Computed values

| Compound | Space group | Case | Theory | Remark | Result | measured |
|---|---|---|---|---|---|---|
| rhombohedral AlV(BO<sub>3</sub>)<sub>2</sub> | R-3 | - | r2SCAN+U | - | atomic volume 8 Å³/atom | - |
| cubic GaAl<sub>3</sub>N<sub>4</sub> | P-43m | - | HSE | - | calculated direct band gap 4.63 eV | Al0.75Ga0.25N (alloy, wurtzite, P63mc): band gap = 5.25 eV (film, 300 K, deep-UV photoluminescence) |
| tetragonal LaNiPO | P4/nmm | - | r²SCAN | - | net magnetic moment μ 0.0 μB per atom | - |
| triclinic K<sub>3</sub>As<sub>4</sub>OBr<sub>2</sub>Cl<sub>4</sub>F<sub>7</sub> | P1 | gap: HSE06, wavelength: 589, thickness: 500 | r2SCAN with independent particles and HSE06's gap | - | spread of the absorption onset energy E<sub>onset</sub> between polarisations 0.22 eV; absorption coefficient at 589 nm 0.00 per μm; theoretical maximum solar cell efficiency for a film 500 nm thick 0.0 %; IPA optical dielectric constant 2.69; Abbe's number 23.8 | - |
| rhombohedral H<sub>2</sub>Xe | R-3m | no spin | r2SCAN+rVV10 | - | atomic volume 24 Å³/atom | - |
| tetragonal Mg<sub>4</sub>VO<sub>5</sub> | I4/m | temperature: 300 | r2SCAN+U | without scattering by spins | largest principal value of the r2SCAN+U BTE lattice thermal conductivity tensor at room temperature 33.99 W/mK; directionally averaged isotopically pure lattice thermal conductivity κ<sub>lat</sub> at room temperature from the Boltzmann transport equation with r²SCAN+U 35.03 W/mK; r2SCAN+U phonon thermal conductivity in the a direction at room temperature from Boltzmann transport theory 32.97 W/mK; b-axis lattice thermal conductivity κ<sub>l</sub> at room temperature from Boltzmann transport theory at the r²SCAN+U level 32.97 W/mK; c-axis lattice thermal conductivity at room temperature from the Boltzmann transport equation with r2SCAN+U 33.99 W/mK | - |
| monoclinic SrCaScInTe<sub>4</sub> | P2/m | - | r²SCAN | - | net magnetic moment μ 0.0 μB per atom | - |
| triclinic Rb<sub>3</sub>As<sub>4</sub>OBr<sub>2</sub>Cl<sub>4</sub>F<sub>7</sub>(1-10) | P1 | - | r²SCAN | - | surface energy σ 0.1 J/m^2 | - |
| monoclinic YTa<sub>2</sub>O<sub>5</sub>N | Pc | - | r²SCAN | - | net magnetic moment μ 0.0 μB per atom | - |
| AgCuBeSnTe4 | I-4 | temperature: 300 | r2SCAN+rVV10 | - | lattice thermal conductivity along the most conductive direction at room temperature (BTE, r2SCAN) 4.43 W/mK; isotope-pure κ<sub>ph</sub> at room temperature, averaged over directions (BTE, r2SCAN) 4.22 W/mK; τ<sub>4ph</sub>⁻¹/τ<sub>tot</sub>⁻¹ for heat-carrying modes (r2SCAN-BTE, T = 300 K) 19.0 %; Λ<sub>50</sub> at room temperature (phonon BTE, r2SCAN) 128.4 nm; a-axis lattice thermal conductivity at room temperature (r2SCAN, phonon BTE) 4.43 W/mK; κ<sub>L</sub> along b at room temperature (r2SCAN, phonon BTE) 4.43 W/mK | - |
| hexagonal BaMg<sub>3</sub>Zn<sub>2</sub>(10-10) | P6/mmm | - | r²SCAN | - | surface energy σ 0.7 J/m^2 | - |
| Zn3As2 | P-421m | - | r²SCAN | - | calculated bandgap 0.3 eV | Zn3As2 (α): band gap = 0.93 eV (298 K) |
| trigonal Al<sub>4</sub>Ge<sub>2</sub>SiBS<sub>4</sub> | P3m1 | spin-orbit: if heavy | r2SCAN with the coupling to phonons | - | Sommerfeld coefficient γ (r2SCAN, SOC-corrected where applicable) 2.51 mJ/(mol K²) | - |
| monoclinic Cs<sub>2</sub>ZnSnTe<sub>4</sub>(001) | C2/c | - | r2SCAN+rVV10 | - | ionization potential (IP) 4.2 eV | - |
| cubic Sc<sub>4</sub>C<sub>3</sub> | I-43d | - | G0W0@r2SCAN | - | calculated E<sub>g</sub>^dir (G0W0+SOC) 1.04 eV; lowest direct bandgap relative to the fundamental bandgap (one-shot GW with spin-orbit interaction) 0.00 eV | - |
| Pr4TmPb3Ge | #36 | (100)-oriented surface | r²SCAN | - | surface energy σ 0.8 J/m^2 | - |
| rhombohedral GdZnPO | R-3m | - | r²SCAN | - | Λ<sub>50</sub> at room temperature (phonon BTE, r2SCAN) 64.6 nm; τ<sub>4ph</sub>⁻¹/τ<sub>tot</sub>⁻¹ for heat-carrying modes (r2SCAN-BTE, T = 300 K) 7.0 % | - |
| monoclinic NaCu<sub>2</sub>SiS<sub>2</sub>F<sub>3</sub>(001) | P2 | - | r²SCAN | - | surface energy σ 0.1 J/m^2 | - |
| hexagonal TlPb<sub>2</sub>LaSnSe<sub>4</sub>S | P6<sub>3</sub>mc | - | r²SCAN | - | calculated bandgap 0.8 eV | - |
| hexagonal BaIn<sub>2</sub>P<sub>2</sub> | P6<sub>3</sub>/mmc | - | G0W0@r2SCAN (with r2SCAN's spin-orbit coupling added) | - | calculated E<sub>g</sub>^dir (G0W0+SOC) 0.84 eV; lowest direct bandgap relative to the fundamental bandgap (one-shot GW with spin-orbit interaction) 0.00 eV | - |
| cubic LiCuGa<sub>2</sub> | Fm-3m | - | r2SCAN+rVV10 | - | width of the photon-energy interval showing hyperbolic behaviour 0.00 eV; chroma C* 4; lightness L* 90; CIELAB a* -2; b* -3; minimum plasma energy over polarizations 8.03 eV | - |
| BaInNb2O6 | Fm-3m | - | r²SCAN | - | net magnetic moment μ 0.0 μB per atom | - |
| orthorhombic Be<sub>2</sub>BAsSe<sub>2</sub> | Cmc2<sub>1</sub> | - | HSE | - | net magnetic moment μ 0.0 μB per atom | - |
| Mg8Pd9Sn8 | F-43m | - | r²SCAN | - | mass per unit volume 6.93 g/cm³; decomposition energy (negative if stable) -5 meV/atom; E<sub>coh</sub> per atom 3.63 eV per atom; DOS at the Fermi level 0.45 per eV per atom | - |
| orthorhombic HfB<sub>2</sub>O<sub>5</sub> | Fdd2 | - | r²SCAN | - | net magnetic moment μ 0.0 μB per atom | - |
| monoclinic Ag<sub>2</sub>Ge<sub>2</sub>Sb<sub>2</sub>Se<sub>5</sub>S | Pc | - | r2SCAN with the gap of HSE06, with independent particles | - | highest principal refractive index n<sub>max</sub> (1550 nm) 3.88 | - |
| Hf3Zr4GeO16 | P-42m | wavelength: 506 | HSE06 with independent particles | - | α<sub>HSE06</sub>(506 nm) 0 per μm; electronic dielectric constant ε<sub>∞</sub> (HSE06, IPA) 4.26; V<sub>d</sub> (HSE06 bands) 47.4 | - |
| rhombohedral AgTaO<sub>3</sub> | R-3c | - | MS2 | - | mass per unit volume 9.30 g/cm³ | AgTaO3 (perovskite type): density = 9.244 g/cm³ (X-ray cell volume) |
| Ti3NbN4 | P63/mmc | - | r²SCAN | - | net magnetic moment μ 0.0 μB per atom | - |
| LuTaP2 | P63/mmc | - | r²SCAN | - | shear modulus of elasticity 87 GPa; Young's modulus 216 GPa | - |
| Sc2SeS2 | Immm | - | perturbation theory (r2SCAN) | - | ε<sub>∞</sub> (AMSET input) 7.6 | - |
| monoclinic Hf<sub>4</sub>Ni<sub>4</sub>Ga<sub>2</sub>SbAs | Pm | - | Meep, on r2SCAN | - | ER of the wire-grid polarizer (WGP) at 365 nm 28.7 dB; wire-grid transmission for the passed polarisation at 365 nm 65 % | - |